Computed values

- Y2O2Se (P-3m1, #164), +3.6% biaxial strain parallel to (0001), zero out-of-plane strain: EV93 computed bandgap energy 2.74 eV
- CaLaAgSe3 (P21/m): r²SCAN hole effective mass (harmonic mean over directions) 0.699 mₑ
- Zn3SSeTe (Cm): GGA-PBEsol formation energy from the elements -0.60 eV atom⁻¹
- Ge2SiN4 (Imma, #74): r²SCAN computed bandgap energy 2.91 eV
- Zn4SSe3 (P3m1, #156), at a pressure of 6 GPa: Stillinger-Weber (force field) volume per atom 20.6 Å3/atom
- Ba2LaSbO6 (Fm-3m, #225), keeping the Ba2YSbO6 lattice: r2SCAN+D3(BJ) computed Eg (direct) 5.106 eV
- cubic In2O3, -1.5% (111) biaxial strain: HSE06 computed Eg (direct) 2.697 eV [expt.: unstrained In2O3 (bixbyite, Ia-3): band gap 2.9 eV]
- Zr3Ti3Ge2As (P-62m), +2% biaxial strain in the (0001) plane: GGA-PBEsol volume per atom 17.8 Å3/atom
- hR24-WB3 (R-3m, #166): TM formation energy from the elements -0.31 eV atom⁻¹
- CsGaPH (P3m1, #156): LDA formation energy from the elements -0.43 eV atom⁻¹
- NaSnAs (R3m, #160): GGA-PBEsol (remark: doubtful) mean electronic dielectric constant ε∞ 12.63, zero-frequency electronic refractive index (directional average) 3.554
- tetrataenite (NiFe), +1.5% (110) biaxial strain: HSE03 (remark: without LO-TO splitting) highest Γ-point phonon frequency 243 cm-1
- CdZnGeSe4 (I-4, #82), [100] axis strained uniaxially by -1.2%: r²SCAN (remark: without LO-TO splitting) highest Γ-point phonon frequency 281 cm-1
- MgHgSn2As2P2 (C2): HSEsol computed bandgap energy 0.92 eV
- cubic BaFeO3 (Pm-3m, #221), +2.4% (111) biaxial strain: LAK magnetic moment per atom 0.83 μ_B/atom [expt.: unstrained BaFeO3 (cubic perovskite, Pm-3m): saturation moment per atom 0.7 μB (powder, in a saturating field, magnetisation)]
- NbCd3 (Pm-3m): HSE06 formation energy from the elements 0.13 eV atom⁻¹